DFT results

When rutile-type zirconia (+3.6% biaxial strain in the (001) plane, other dimensions held) is calculated with DFT (PBEsol), the lowest zone-center optical phonon frequency (negative if imaginary) is 110.6 cm⁻¹.
When ordered Cd0.5Zn0.5SnO3 (R3) (+1% biaxial strain in the (0001) plane, other dimensions held) is calculated with PBE0@PBE, the calculated direct gap Eg,dir is 3.322 eV.
We ran DFT (PBEsol) on MoHg6 (Fm-3m) and found that its volume per atom is 21.7 Å^3/atom.
We ran DFT (PBE) on the potassium titanium arsenide K2TiAs2 (Ibam) and found that its lowest zone-center optical phonon frequency (negative if imaginary) is 56.50 cm⁻¹.
We ran PBE+D3 on hexagonal zinc sulfide and found that its G_VRH is 34.07 GPa, its E_Hill is 89.35 GPa, its elastic constant C11 is 127.0 GPa, its elastic constant C12 is 60.29 GPa and its elastic constant C13 is 46.31 GPa. Experimentally, it has a shear modulus of 33.3 GPa (single crystal), a Young's modulus of 87.3 GPa (single crystal), a C11 of 131.2 GPa, a C12 of 59 GPa (single crystal, ultrasonic) and a C13 of 50.9 GPa.
We ran DFT (PBE) on Sr2OI2 (Ibam) (-0.5% biaxial strain in the (100) plane) and found that its volume per atom is 33.0 Å^3/atom. In experiments on unstrained Sr2OI2 (Ibam), the volume is 31.09 Å³/atom (173 K, diffraction).
When Sc3AlN4 (C2/m) (-1.6% biaxial strain in the (001) plane) is calculated with HSE06 hybrid DFT, the calculated direct gap Eg,dir is 2.543 eV.
When ordered K0.5Na0.5CrSe2 (C2/m) (spins ferromagnetic) is calculated with HSEsol, the largest atomic spin magnetic moment is 3.164 μB.
We ran PW91 on rock-salt lanthanum monoxide (Fm-3m) and found that its density of states N(E) averaged over approximately EF ± 0.2 eV is 0.506 states/eV per atom, its Fermi-surface average of vF is 7.032 10⁵ m/s, its G_VRH is 66.74 GPa, its E_Hill is 169.9 GPa, its elastic constant C11 is 250.9 GPa and its elastic constant C12 is 61.66 GPa.
We ran PW91 on TaSiC2 (P-4m2) and found that its density of states N(E) averaged over approximately EF ± 0.2 eV is 0.532 states/eV per atom and its Fermi-surface average of vF is 4.002 10⁵ m/s.
When Sc2AlGaSiO8 (Cm) (+2% biaxial strain in the (010) plane, other dimensions held) is calculated with DFT (PBEsol), the average electron effective mass is 0.82 mₑ.
When shcherbinaite (vanadium pentoxide) (-0.5% biaxial strain in the (100) plane) is calculated with DFT (PBEsol), the length of lattice vector a is 3.551 Å, the b-axis length is 11.47 Å, the unit cell dimension c is 4.313 Å, the crystal density is 3.437 g/cm3, the average nearest-neighbor distance is 1.692 Å and the minimum first-shell coordination distance d_min of O is 1.583 Å. Experimentally, V2O5 (Pmmn) has a = 3.562 Å (12 K, X-ray powder diffraction, on the paper's own axes). Experimentally, unstrained V2O5 (Pmmn) has a density of 3.357 g/cm³.
We ran DFT (PBEsol) on the Al-Ti compound Al2Ti (Fm-3m) and found that its crystal density is 2.909 g/cm3, its average nearest-neighbor distance is 2.663 Å, its length of lattice vector a is 6.149 Å and its mean bond length between the Ti site and its 8 nearest neighbours is 2.663 Å. When Al2Ti (I41/amd) is measured, the density is 3.512 g/cm³ (X-ray density).
We ran r2SCAN meta-GGA on the magnesium hafnium oxide MgHf2O5 (Cmcm) (on the lattice of MgTi2O5) and found that its average electron effective mass is 1.26 mₑ.
When ordered NiS0.5Se0.5 (P-6m2) (at 4.5 GPa) is calculated with DFT (PBEsol) (remark: without LO-TO splitting), the top zone-centre optical mode is 260 cm⁻¹.
When ordered Ge0.75Si0.25 (R3m) (-2% biaxial strain in the (10-10) plane) is calculated with PET-OMAD-S (machine-learned potential), the lowest zone-center optical phonon frequency (negative if imaginary) is 60.87 cm⁻¹.